{"compound": "β-CuCNS", "space_group": "R3m", "system": "-0.8% uniaxial strain along [11-20]", "method": "HSE", "electron band mass [mₑ]": 0.51}
{"compound": "La2Fe2O3S2", "space_group": "I4/mmm", "system": "+2.4% uniaxial strain along [110]", "method": "r²SCAN", "cell parameter a [angstrom]": 4.061, "density [g/cm³]": 5.669, "mean nearest-neighbor separation [angstrom]": 2.312, "minimum first-shell coordination distance d_min of O [angstrom]": 2.031, "distance from oxygen to the furthest atom in its first coordination sphere [angstrom]": 2.373, "expt.": "unstrained La2Fe2O3S2 (anti-Sr2MnO2Mn2Sb2 type, tetragonal, I4/mmm): a = 4.044, c = 17.879 Å (300 K, powder X-ray diffraction)"}
{"compound": "Cr4Fe2PtNi3", "space_group": "P4mm", "method": "MACE-MPA-0 (machine-learned potential)", "lowest optical phonon frequency at Γ (imaginary shown as negative) [cm^-1]": 78.59}
{"compound": "Ba2UCdO6", "space_group": "Fm-3m", "method": "HSE", "volume [Å^3/atom]": 16}
{"compound": "SrGaTaO5", "space_group": "C2/c", "system": "+1.5% uniaxial strain along [010]", "method": "DD-RSH-CAM", "calculated Eg^dir [eV]": 6.548}
{"compound": "MnTiF6", "space_group": "Fm-3m", "system": "-1.5% biaxial strain in the (111) plane, other dimensions held", "method": "r²SCAN", "remark": "doubtful", "electron band mass [mₑ]": 3.20}
{"compound": "θ-tantalum nitride", "space_group": "P-6m2", "system": "+4.5% shear strain between [1-100] and [11-20]", "method": "PET-OMat-S (machine-learned potential)", "energy relative to the unstrained structure [meV/atom]": 15.45, "tangential stress [GPa]": 10.16}
{"compound": "C12H4Cl4S4", "space_group": "P21/c", "system": "at 1 GPa", "method": "r2SCAN+D3(BJ)-ATM", "calculated electronic band gap [eV]": 2.4}
{"compound": "PtAg3Au3In5", "space_group": "P3m1", "method": "WC", "density of states within about 0.4 eV of the Fermi energy [states/eV per atom]": 0.394}
{"compound": "NpCu4Al8", "space_group": "I4/mmm", "system": "+1.5% biaxial strain in the (001) plane", "method": "GGA-PBEsol", "relative change in the (001) interplanar spacing [%]": -0.804}
{"compound": "PdNiIn4", "space_group": "P4/mmm", "system": "on the lattice of PdAuIn4", "method": "LAK", "density of states within about 0.2 eV of the Fermi energy [states/eV per atom]": 0.469}
{"compound": "vysotskite (PdS)", "space_group": "P42/m", "system": "+2.4% uniaxial strain along [100], other dimensions held", "method": "r²SCAN", "energy relative to the unstrained structure [meV/atom]": 5.330, "uniaxial stress (tension positive) [GPa]": 4.105}
{"compound": "Sc3Cu4", "space_group": "I4/mmm", "system": "-0.8% biaxial strain in the (001) plane", "method": "GGA-PBEsol", "density of states within about 0.2 eV of the Fermi energy [states/eV per atom]": 0.736, "spin polarization around the Fermi energy [%]": 32.35, "maximum spin magnetic moment on a single atom [Bohr magnetons]": 0.188, "energy relative to the unstrained structure [meV/atom]": 0.696, "average in-plane normal stress (+ tensile, − compressive) [GPa]": -0.971}
{"compound": "Cd6Si2NF", "space_group": "Fm-3m", "system": "on the lattice of Ca6Si2NF", "method": "PBEsol+U", "density of states within about 0.2 eV of the Fermi energy [states/eV per atom]": 0.440}
{"compound": "TiSiO4", "space_group": "Pmmm", "system": "-3% biaxial strain in the (001) plane, other dimensions held", "method": "HSE", "calculated electronic band gap [eV]": 2.9}
{"compound": "Y5SbBi4", "space_group": "I4/m", "method": "GGA-PBEsol", "calculated electronic band gap [eV]": 0.0}
{"compound": "Ti3Co7", "space_group": "C2/m", "system": "at 10 GPa", "method": "r2SCAN-L", "density of states within about 0.2 eV of the Fermi energy [states/eV per atom]": 0.938}
{"compound": "Mn5Co6Zn", "space_group": "Cmmm", "method": "PBEsol+DMFT", "largest screened d-shell local moment in the paramagnetic phase [Bohr magnetons]": 3.195, "largest instantaneous d-shell moment m_inst [Bohr magnetons]": 3.428}
{"compound": "Zr2TiWSi4", "space_group": "Pm", "system": "+1.5% biaxial strain in the (001) plane", "method": "GGA-PBEsol", "density of states within about 0.2 eV of the Fermi energy [states/eV per atom]": 0.583, "energy relative to the unstrained structure [meV/atom]": 6.190, "average in-plane normal stress (+ tensile, − compressive) [GPa]": 4.049}
{"compound": "MgYAg2", "space_group": "P4/mmm", "method": "r²SCAN", "enthalpy of formation [eV/atom]": -0.3}
{"compound": "CO2 (carbon dioxide)", "space_group": "P42/mnm", "method": "DD-r2SCANH", "calculated electronic band gap [eV]": 11.9}
{"compound": "Cr4ZrSe8", "space_group": "P-3m1", "system": "spins alternating (10-10) planes", "method": "r²SCAN", "remark": "doubtful: it includes the strain energy of another functional's geometry", "energy difference ΔE relative to the ferromagnetically initialised solution [meV per Cr atom]": 31.60}
{"compound": "PdCu", "space_group": "Pnma", "method": "AM05", "remark": "doubtful: it includes the strain energy of another functional's geometry", "relative energy E_rel vs. the CsCl-type polymorph [meV/atom]": 22.83}
{"compound": "ZrSnS4", "space_group": "C2/m", "system": "on the lattice of ZrTiS4", "method": "r2SCAN+D3(BJ)", "calculated Eg^dir [eV]": 1.183}
{"compound": "Ni8CuRhAl10", "space_group": "I4/mmm", "system": "+4.5% biaxial strain in the (001) plane, other dimensions held", "method": "GGA-PBEsol", "density of states within about 0.4 eV of the Fermi energy [states/eV per atom]": 0.456, "energy relative to the unstrained structure [meV/atom]": 49.30, "average in-plane normal stress (+ tensile, − compressive) [GPa]": 13.16}
{"compound": "Ca4Hf3O10", "space_group": "I4/mmm", "method": "GGA-PBEsol", "electron band mass [mₑ]": 0.51}
{"compound": "Sr2MnBr6", "space_group": "R-3", "method": "rev-vdW-DF2", "maximum spin magnetic moment on a single atom [Bohr magnetons]": 4.399}
{"compound": "VIrCoSn", "space_group": "F-43m", "method": "GGA-PBEsol", "density of states within about 0.2 eV of the Fermi energy [states/eV per atom]": 0.981, "average Fermi velocity [10⁵ m/s]": 1.578, "spin polarization around the Fermi energy [%]": 40.82, "maximum spin magnetic moment on a single atom [Bohr magnetons]": 1.372}
{"compound": "Hg3Mg5S7Se", "space_group": "P3m1", "method": "GGA-PBEsol", "electron band mass [mₑ]": 0.13}
{"compound": "W2CoPt2Ni", "space_group": "P4mm", "method": "WC", "total magnetic moment per atom [μ_B/atom]": 0.3}
{"compound": "SrIr2O6", "space_group": "P-31m", "system": "+0.75% uniaxial strain along [0001]", "method": "r²SCAN", "cell parameter a [angstrom]": 5.298, "unit-cell edge length c [angstrom]": 5.239, "density [g/cm³]": 7.406, "mean nearest-neighbor separation [angstrom]": 2.031, "minimum first-shell coordination distance d_min of O [angstrom]": 1.967, "distance from oxygen to the furthest atom in its first coordination sphere [angstrom]": 1.967}
{"compound": "MnFe2Si3", "space_group": "Cmmm", "method": "HSE", "remark": "doubtful; without LO-TO splitting", "highest optical phonon frequency at Γ [cm^-1]": 418}